First-principles data

Calculations on Si3C2Ge in P3m1 with DFT (PBEsol) yield a lattice constant a of 3.051 Å, a lattice constant c of 19.31 Å, a density of 3.858 g/cm³, a mean distance to the nearest neighbour of 2.057 Å, a shortest distance from Ge to its first shell of neighbours of 2.471 Å and a longest distance from Ge to its first shell of neighbours of 3.051 Å.
With DFT (PBE), we obtain for SnSi4C5 in #160 (+3% (0001) biaxial strain) a strain normal to the (0001) plane of -0.656 %.
Calculations on the Ni-Fe-Co compound NiFeCo in #107 with MACE-MPA-0 (machine-learned potential) yield a formation energy of -0.01 eV/atom.
With DFT (PBE), we obtain for Sr2HfZrO6 (strontium hafnium zirconium oxide) in #14 an electron effective mass of 0.69 m_e.
With MACE-MPA-0+D3(BJ) (machine-learned potential), we obtain for layered hexagonal AlN (at 10 GPa) a volume of 9.3 Å³/atom. When AlN (P63mc) at ambient pressure is measured, the volume is 10.43 Å³/atom (diffraction).
With WC, we obtain for InGa3N4 (indium gallium nitride) in #221 (remark: doubtful) a density of states within about 0.2 eV of the Fermi level of 0.089 states/eV per atom.
Calculations on SrNiO2 (strontium nickel oxide) in #63 (AFM, alternating (100) planes) with DFT (PBEsol) yield a theoretical band gap of 0.00 eV.
Calculations on SnGe4SiN8 in #12 with rev-vdW-DF2 yield a volume of 10.7 Å³/atom.
Calculations on HfZrO4 (hafnium zirconium oxide) in #115 (under uniaxial strain of -0.5% in the [001] direction) with PET-OMAD-S (machine-learned potential) (remark: without LO-TO splitting) yield a highest zone-center phonon of 643 cm-1.
Calculations on hcp Cu in #194 with PET-OMAD-S (machine-learned potential) yield a volume of 11.3 Å³/atom. When Cu (Fm-3m) is measured, the volume is 11.50 Å³/atom (diffraction).
With MACE-MPA-0 (machine-learned potential), we obtain for V2SiN2S2 in P-6m2 (-0.8% biaxial strain in the (0001) plane) a volume of 11.6 Å³/atom.
Calculations on Zn5S3Se2 in R3m (+4.5% shear strain between [0001] and [1-100]) with DFT (PBEsol) yield an electron effective mass of 0.14 m_e.
Calculations on Rb2SeBr6 in #225 with DFT (PBEsol) yield a density of 4.224 g/cm³, a mean distance to the nearest neighbour of 2.821 Å, a lattice constant a of 10.47 Å and a mean distance from the Rb site to its 12 nearest neighbours of 3.701 Å.
With PET-OMat-S (machine-learned potential), we obtain for RuCoPtSi6 (ruthenium cobalt platinum silicide) in #107 (remark: without LO-TO splitting) a highest zone-center phonon of 360 cm-1.
With r2SCAN meta-GGA, we obtain for cubic ZrSrO3 a theoretical band gap of 3.88 eV.
Calculations on SnSiO4 in #5 (under uniaxial strain of +1.5% in the [010] direction) with DFT (PBEsol) yield a lattice constant a of 5.231 Å, a lattice constant b of 9.450 Å, a lattice constant c of 8.843 Å, a density of 3.203 g/cm³, a mean distance to the nearest neighbour of 1.700 Å and a shortest distance from Sn to its first shell of neighbours of 1.917 Å.
Calculations on rhombohedral Sb (+1% (0001) biaxial strain) with PET-MAD-S 1.6 (machine-learned potential) yield an energy relative to the unstrained cell of 1.497 meV/atom and a mean in-plane stress, positive in tension of 0.773 GPa.
With r2SCAN meta-GGA, we obtain for Au3RbBrICl2 in #123 (remark: doubtful: it includes the strain energy of another functional's geometry) a formation energy of -0.34 eV/atom.
With DFT-LDA, we obtain for SnPbSTe in R3m a theoretical band gap of 0.23 eV.
With r2SCAN meta-GGA, we obtain for SnSi6C3 in #8 (+3.6% [100]/[010] shear strain) a mean distance to the nearest neighbour of 1.935 Å, a shortest distance from C to its first shell of neighbours of 1.685 Å and a longest distance from C to its first shell of neighbours of 1.933 Å.
Calculations on BiSmCuO4 (bismuth samarium copper oxide) in #107 (under uniaxial strain of +2.4% in the [100] direction) with PET-OMat-S (machine-learned potential) yield a volume of 14.1 Å³/atom.
Calculations on Ga2PSb in #156 (at the lattice parameters of In2PSb) with PET-OMAD-S (machine-learned potential) yield an elastic constant C44 of 23.64 GPa, a Poisson's ratio (Hill average) of 0.055, a longitudinal speed of sound in a polycrystal of 3.570 km/s, a transverse speed of sound in a polycrystal of 2.450 km/s and an elastic Debye temperature of 256.3 K.
Calculations on YScIn2N4 (yttrium scandium indium nitride) in #69 (under uniaxial strain of +1.5% in the [010] direction) with PET-OMat-S (machine-learned potential) yield a volume of 13.2 Å³/atom.
With DFT (PBEsol), we obtain for the Ru-Ni-Al compound RuNiAl2 in #123 (+2% (110) biaxial strain) a density of states within about 0.2 eV of the Fermi level of 0.360 states/eV per atom, a mean Fermi velocity of 5.208 10⁵ m/s, an energy relative to the unstrained cell of 11.55 meV/atom and a mean in-plane stress, positive in tension of 7.316 GPa.
With MACE-MPA-0 (machine-learned potential), we obtain for RbScFeN2 (rubidium scandium iron nitride) in #115 (remark: not the ground state) an elastic constant C44 of 0.76 GPa.
With DFT (PBEsol), we obtain for Ag3Cu3Sn2 in Pmm2 (-0.75% biaxial strain in the (001) plane) a volume of 16.1 Å³/atom.
With DFT (PBEsol), we obtain for the Tl-Bi compound TlBi2 in #191 (remark: doubtful) a mean Fermi velocity of 10.59 10⁵ m/s.
With DFT (PBEsol), we obtain for Sn2RbPCl6 in #123 (+2.4% equibiaxial strain in (100), other strain components zero) a density of states within about 0.2 eV of the Fermi level of 1.446 states/eV per atom, an energy relative to the unstrained cell of 7.517 meV/atom and a mean in-plane stress, positive in tension of 1.525 GPa.
Calculations on a nanosheet of Ti2Zr2Te3Se5 with DFT (PBE) yield a formation energy of -1.04 eV/atom.
Calculations on TiVCN in #123 (uniaxial strain ∥ [001]: +2%, transverse dimensions constant) with r2SCAN meta-GGA yield a density of states within about 0.2 eV of the Fermi level of 0.534 states/eV per atom and a mean Fermi velocity of 4.939 10⁵ m/s.
With DFT (PBEsol), we obtain for B2 RuTi (at 5 GPa) a density of states within about 0.2 eV of the Fermi level of 0.253 states/eV per atom, a mean Fermi velocity of 7.524 10⁵ m/s and a melting point of 2663 K. As measured, RuTi (CsCl, Pm-3m) at ambient pressure has a melting point of 2130 °C (congruent).
Calculations on a sheet of FeGaO2Br2 (on the lattice of FeGaO2Cl2) with HSE06 hybrid DFT yield a magnetic moment of 0.00 μB/atom.